First-principles data

crystal, symmetry, system, experiment, theory, cell volume per atom [Å3/atom]
3R-TaS2, R3m, at 1 GPa, TaS2 (Fmm2) at ambient pressure: volume = 35.06 Å³/atom (diffraction), r2SCAN+rVV10, 19.2
GeCSn6, Cm, -, -, PBEsol, 27.6
indium monosulfide, "R3m, #160", -, InS (Pnnm): volume = 23.29 Å³/atom (diffraction), PBE+D3(BJ), 25.9
Ge1 Ni3 O4, "Cm, #8", uniaxial [001] strain of +1%, -, rev-vdW-DF2, 9.9
karrooite (MgTi2O5), Cmcm, -, volume = 11.37 Å³/atom (diffraction), PBEsol, 11.4
indium chromium oxide In2CrO6, "P-31m, #162", uniaxial [0001] strain of -1.5%, -, MACE-MPA-0+D3(BJ) (machine-learned potential), 11.8
tin cadmium fluoride SnCd2F6, "Cmcm, #63", -, -, PBE, 14.8
tantalum carbide, "P63/mmc, #194", starting prototype: wurtzite, TaC (Fm-3m): volume = 11.04 Å³/atom (diffraction), SevenNet-0 (machine-learned potential), 13.2
anatase-type SnO2, I41/amd, at 9 GPa, SnO2 (P42/mnm) at ambient pressure: volume = 11.92 Å³/atom (diffraction), WC, 13.5
Pd1 S1 Se1, "Pca21, #29", -, -, rVV10, 21.3
AgSn intermetallic, "P-6m2, #187", -, -, PET-OMat-S (machine-learned potential), 23.1
YGaN2, P4/mmm, -, -, PET-OMat-S (machine-learned potential), 12.8
WAl3, I4/mmm, -, -, PBE, 15.3
niobium aluminum carbide Nb4Al3C6, "P63/mmc, #194", -, -, r2SCAN, 11.2
ordered Hf0.5Zr0.5N, "P-6m2, #187", "P-6m2 ordering, 50% unlike pairs", -, AM05, 11.5
Cs3Bi, Fm-3m, -, -, LDA, 44.7